Calculations on Te₃Zr in P2₁/m with rev-vdW-DF2 yield a volume of 29 Å³/atom. In experiments on it, the volume is 28.95 Å³/atom (293 K, diffraction).